Simulation summary

In the lab, ZnS (F-43m) shows a volume of 19.09 Å³/atom (diffraction). With r2SCAN+D4, we obtain for zinc-blende ZnS (space group F-43m) a volume of 19.3 A^3/atom.

With PET-OMAD-S (machine-learned potential), we obtain for InGa4Sb5 (space group R3m) (at 1.5 GPa) a volume of 28.8 A^3/atom.

With rigid-ion Morse (force field), we obtain for ilmenite-type ZnSnO3 (space group R-3) (-1.5% biaxial strain in the (0001) plane) a volume of 11.0 A^3/atom.

With r²SCAN, we obtain for Heusler NbCo2Al (space group Fm-3m) (+1.6% biaxial strain in the (001) plane) a volume of 13.3 A^3/atom.

Experimentally, unstrained Cu2O (Pn-3m) has a volume of 12.97 Å³/atom (diffraction). Calculations on cuprite (dicopper oxide) (+1.5% (111) biaxial strain) with SCAN+rVV10 yield a volume of 12.7 A^3/atom.

With HISS, we obtain for MoTiN (space group Pmn21, #31) a volume of 11.6 A^3/atom.

Calculations on O1-nickel(IV) oxide (space group P-3m1, #164) with LDA+U (remark: doubtful: it relaxed to a cell whose proportions differ from the given one's by over 8%) yield a volume of 9.1 A^3/atom.

Calculations on HfS2 (hafnium disulphide) (space group P63mc, #186) with r2SCAN+D3(BJ) yield a volume of 22.6 A^3/atom.

Calculations on Ca3Zn2Ga (space group P4/mmm) (+0.5% biaxial strain in the (100) plane) with HSE yield a volume of 25.5 A^3/atom.

With HSE, we obtain for Ta6CN5 (space group R32, #155) a volume of 10.8 A^3/atom.

Calculations on AuSr2P (space group Fm-3m, #225) with GGA-PBEsol yield a volume of 25.4 A^3/atom.

With MACE-MPA-0 (machine-learned potential), we obtain for TaNb2N3 (space group P63mc) a volume of 12.8 A^3/atom.